According to HSE06, C54 TiGe2 (Fddd) (+2% uniaxial strain along [100]) has a density of states within about 0.2 eV of the Fermi energy of 0.269 states/eV per atom, a strain energy per atom of 3.880 meV per atom and a σ (uniaxial, tension positive) of 4.042 GPa.

At the r2SCAN level, HfTiPt2Cu2In2 (I-4, #82) shows a ΔH_f of -0.50 eV atom⁻¹.

At the LDA level, Re4S2Te3Se3 (Pm, #6) shows an average volume per atom of 20.5 A^3/atom.

At the PBEsol level, Sr3Cu2Zn2Sb4 (P-3m1, #164) shows a frequency of the lowest Γ-point optical mode (negative values denote imaginary frequencies) of 22.19 cm-1.

At the HSE06+BSE level, NaSrTiNbO6 (F-43m, #216) shows an exciton binding energy (lowest direct state) of 0.446 eV and an index of refraction n at a wavelength of 589 nm accounting for electron-hole attraction of 2.533.

At the HSE06+D3 level, Sb4As2TeS3 (Cm) shows a calculated direct gap E_g,dir of 0.616 eV.

According to M08-SO, magnesium titanium trioxide (MgTiO3) (R-3c, #167) has a median photon energy hν for optical transitions of 11.40 eV.

At the mTASK level, CsHgNO3Cl2 (P6_3/mmc, #194) (biaxially strained by +1% in the (10-10) plane, cell otherwise fixed) shows a calculated energy gap of 4.32 eV. Experimentally, unstrained CsHgNO3Cl2 (P63/mmc) has a band gap of 3.1 eV.

According to PET-OMat-S (machine-learned potential), RuCo3Si8 (Cmmm, #65) has a frequency of the lowest Γ-point optical mode (negative values denote imaginary frequencies) of 79.08 cm-1.

According to r2SCAN, KScS2 (C2, #5) (using the KAlS2 cell parameters) has a calculated energy gap of 2.39 eV.

At the PBEsol level, Sr2NbN3 (C2/c) (-1% biaxial strain in the (001) plane) shows an average volume per atom of 17.1 A^3/atom.

At the rSCAN level, Sr2Au3AlGe4 (P-4m2, #115) shows a density of states within about 0.2 eV of the Fermi energy of 0.287 states/eV per atom.

At the GFN1-xTB (tight binding) level, W2S3Se (Cm, #8) (ε_biax = +2.4% in the (100) plane) (remark: doubtful: it relaxed to a cell whose proportions differ from the given one's by over 8%) shows an electron band mass of 0.58 m₀.

At the GLLB-SC level, Mg3Cd3S4Se2 (P3m1, #156) (ε_biax = -1.5% in the (0001) plane) shows a calculated energy gap of 2.65 eV.

At the PBEsol level, BaBi2Sc2O7 (R32) shows a calculated energy gap of 3.50 eV.

At the r2SCAN+rVV10 level, Ge5Te6 (R-3m, #166) (ε_biax = -1% in the (0001) plane) shows a density of states within about 0.4 eV of the Fermi energy of 0.441 states/eV per atom, a strain energy per atom of 1.219 meV per atom and a mean in-plane stress (negative in compression) of -0.849 GPa.

At the PBEsol level, Pd4Cu5 (I4/mmm, #139) shows a density of states within about 0.2 eV of the Fermi energy of 0.559 states/eV per atom.

According to r2SCAN+rVV10, C18H12N4 (P-1) has an average volume per atom of 10.4 A^3/atom. In the lab, it shows a volume of 11.19 Å³/atom (295 K, diffraction).

According to HSE06, CuAlSSe (I2_12_12_1, #24) (ε_biax = +1% in the (010) plane) has an average volume per atom of 20.3 A^3/atom.

According to EV93, CH4N2Se (Pmc2_1, #26) (+3.6% shear deformation between [100] and [001]) has a calculated energy gap of 3.08 eV.

At the rev-vdW-DF2 level, SiSe (Cmc21) shows a K_0 of 28 GPa.

According to r2SCAN, CrPt2In (P4/mmm, #123) has an average volume per atom of 16.3 A^3/atom.

According to HSE06, silicon ditelluride (SiTe2) (I4/mcm, #140) (remark: doubtful) has a density of states within about 0.2 eV of the Fermi energy of 0.176 states/eV per atom.

At the r2SCAN level, Sr2Rh4NiSb3 (P-4m2, #115) shows a density of states within about 0.2 eV of the Fermi energy of 0.652 states/eV per atom, a spin polarization ratio near the Fermi energy of -9.21 % and a maximum atom-resolved spin moment of 0.785 μB.

According to HSE06+BSE, AgAlO2 (P63/mmc) has a median photon energy hν for optical transitions of 5.349 eV.

At the PBEsol level, NbPt (P4/nmm, #129) shows a frequency of the lowest Γ-point optical mode (negative values denote imaginary frequencies) of 110.4 cm-1.

At the MACE-MPA-0 (machine-learned potential) level, Sr3Sc2O6 (I4/mmm, #139) shows an elastic stiffness c44 of 44.81 GPa, a Voigt-Reuss-Hill Poisson ratio ν_VRH of 0.286, a polycrystalline longitudinal sound velocity of 6.173 km s⁻¹, a transverse wave speed c_T in a polycrystalline solid of 3.377 km s⁻¹ and a Debye temperature from elastic constants of 450.4 K.

At the r2SCAN level, In5AsSb4 (R3m, #160) (biaxially strained by +4.5% in the (0001) plane, cell otherwise fixed) shows a strain energy per atom of 42.02 meV per atom and a mean in-plane stress (negative in compression) of 3.980 GPa.

At the PBEsol+DMFT level, VRhCoPd (Pmmm, #47) shows a max. long-lived d moment (PM state) of 0.563 μB, an instantaneous d-shell moment (maximum over sites) of 1.907 μB and a quasiparticle mass renormalisation of 1.681.

At the PET-OMat-S (machine-learned potential) level, Co2Ag2CuNi (C2/m, #12) shows a frequency of the lowest Γ-point optical mode (negative values denote imaginary frequencies) of 37.58 cm-1.

At the evGW0@r2SCAN level, Ba2SnO2S2 (P2_1/m, #11) shows a calculated energy gap of 4.13 eV.

At the BEEF-vdW level, GdNi2Ge2 (I4/mmm, #139) shows a total magnetic moment per atom of 1.42 μ_B/atom.